DFT results

With r2SCAN+U, we obtain for spinel MnRh2O4 a volume of 11.5 Å³/atom. With GGA-PBE, we obtain for NaBaAu [P-62m, #189] a volume of 32.6 Å³/atom. With r²SCAN, we obtain for Bi2MgPtO6 [P21/c, #14] a volume of 12.6 Å³/atom. Calculations on U4Al13 [Im-3m, #229] with GGA-PBE yield a volume of 19.2 Å³/atom. In experiments on Ge (Fd-3m), the volume is 22.63 Å³/atom (diffraction). With GGA-PBE, we obtain for Ge [P63/mcm, #193] a volume of 19.3 Å³/atom. Calculations on Na4Ni2Mn3O10 [C2, #5] with GGA-PBE yield a volume of 10.7 Å³/atom. With r²SCAN, we obtain for HfPtGa [P63mc, #186] a volume of 18.6 Å³/atom. As measured, SrHBr (P4/nmm) has a volume of 21.99 Å³/atom (diffraction). With GGA-PBE, we obtain for SrHBr [P4/nmm, #129] a volume of 22.2 Å³/atom. With HSE, we obtain for LiYGe [Pnma, #62] (NSP calculation) a volume of 20.0 Å³/atom. With r²SCAN, we obtain for YCo3Cu2 [P6/mmm] a volume of 14.1 Å³/atom. With r²SCAN, we obtain for PbBiO2F [P4/nmm, #129] a volume of 18.4 Å³/atom. Calculations on NiZnGe [Pnma] with r²SCAN yield a volume of 14.2 Å³/atom.